hexagonal BaTiO3 in P63/mmc (+2% uniaxial strain along [0001]) was studied in rigid-ion Morse (force field), where its V/N equals 13.5 Å^3/atom. As measured, unstrained BaTiO3 (P63/mmc) has a volume of 13.21 Å³/atom (296 K, diffraction).
MgMnOSe in Pm was studied in MACE-MPA-0 (machine-learned potential), where its V/N equals 15.9 Å^3/atom.
Within PBEsol, NiMo in P4/mmm is found to have a formation energy per atom of 0.00 eV per atom.
Within PBE, Y3TaO7 in Cmme is found to have a V/N of 13.1 Å^3/atom. When Y3TaO7 (C2221) is measured, the volume is 13.17 Å³/atom (diffraction).